chalcopyrite CdGeP2: theory against experiment

Debye temperature: calculated: hybrid DFT (HSE06) 348.2 K; PET-OMAD-S (machine-learned potential) 317.4 K; MACE-MPA-0 (machine-learned potential) 268.9 K; SevenNet-0 (machine-learned potential) 253 K; DFT (PBEsol) 334 K; DFT (r2SCAN) 344.4 K; PET-MAD-S 1.6+D3(BJ) (machine-learned potential) 324.2 K | measured: 340 K (chalcopyrite, calorimetric, 0 K value, low-temperature specific heat)
Volume: calculated: revPBE+D3 21.86 Å³/atom; DFT (PBEsol) 22.16 Å³/atom; r2SCAN+rVV10 22.21 Å³/atom; DFT (PBE) 23.11 Å³/atom; revPBE 23.6 Å³/atom; rev-vdW-DF2 22.69 Å³/atom; DFT (r2SCAN) 22.46 Å³/atom; PBE0 22.43 Å³/atom; OFR2 22.21 Å³/atom; vdW-DF2 25.08 Å³/atom; PET-MAD-S 1.6 (machine-learned potential) 22.5 Å³/atom; vdW-DF-cx 22.28 Å³/atom; hybrid DFT (HSE06) 22.48 Å³/atom; HSEsol 21.87 Å³/atom | measured: 22.15 Å³/atom (diffraction)
Pressure slope of the gap: calculated: DFT (r2SCAN) 91.1 meV/GPa | measured: 97 meV/GPa (300 K, absorption)